First-principles data

Within DFT-r2SCAN, cubic CuInYMg (space group F-43m) is found to have a D(E) averaged from about 0.2 eV below to about 0.2 eV above E_F of 0.324 states/eV per atom, a ⟨v_F⟩ of 8.062 10⁵ m/s, an isotropically averaged Drude plasma energy of 5.279 eV and a direction-averaged resistivity scaling figure of merit (ρ_0λ) of 15.03 10⁻¹⁶ Ω m².

tetragonal CuRuMo (space group I4mm) (on the lattice of TaRuCu) was studied in r²SCAN+SOC, where its D(E) averaged from about 0.2 eV below to about 0.2 eV above E_F equals 1.155 states/eV per atom and its ⟨v_F⟩ equals 2.140 10⁵ m/s.

rhombohedral VS2 (space group R3m) (-3.6% uniaxial strain along [1-100]) was studied in r²SCAN+rVV10, where its D(E) averaged from about 0.2 eV below to about 0.2 eV above E_F equals 0.180 states/eV per atom, its ⟨v_F⟩ equals 1.634 10⁵ m/s, its spin polarisation in the vicinity of the Fermi level equals -64.06 %, its maximum site-projected spin moment equals 0.936 μB, its E_strain equals 12.18 meV per atom and its σ (uniaxial, tension positive) equals -6.141 GPa.

Within OFR2, Pt2Au3 (space group R-3m) (-1% biaxial strain in the (0001) plane) is found to have a D(E) averaged from about 0.2 eV below to about 0.2 eV above E_F of 0.436 states/eV per atom, an E_strain of 3.062 meV per atom and an average in-plane normal stress (+ tensile, − compressive) of -3.154 GPa.

Within DFT-r2SCAN, orthorhombic Mo6B3C (space group Amm2) (-1% biaxial strain in the (001) plane) is found to have a D(E) averaged from about 0.2 eV below to about 0.2 eV above E_F of 0.479 states/eV per atom.

Within DFT (LDA), tetragonal Ag2FePd3 (space group P4/mmm) (remark: doubtful: it relaxed to a cell whose proportions differ from the given one's by over 8%) is found to have a D(E) averaged from about 0.2 eV below to about 0.2 eV above E_F of 0.623 states/eV per atom, a spin polarisation in the vicinity of the Fermi level of -47.02 % and a maximum site-projected spin moment of 2.878 μB.

Within r²SCAN+SOC, hexagonal Pd4V3 (space group P6/mmm) is found to have a D(E) averaged from about 0.2 eV below to about 0.2 eV above E_F of 0.841 states/eV per atom.

When unstrained CrB2 (hexagonal C32 (AlB2-type), P6/mmm) is measured, the ordered moment is 0.5 μB (single crystal, for Cr, neutron scattering). Within DFT-PBEsol, AlB2-type CrB2 (space group P6/mmm) (+1.5% biaxial strain in the (11-20) plane) is found to have a D(E) averaged from about 0.2 eV below to about 0.2 eV above E_F of 0.856 states/eV per atom, a ⟨v_F⟩ of 2.607 10⁵ m/s, a spin polarisation in the vicinity of the Fermi level of 56.22 %, a maximum site-projected spin moment of 0.735 μB, an E_strain of 4.860 meV per atom and an average in-plane normal stress (+ tensile, − compressive) of 6.772 GPa.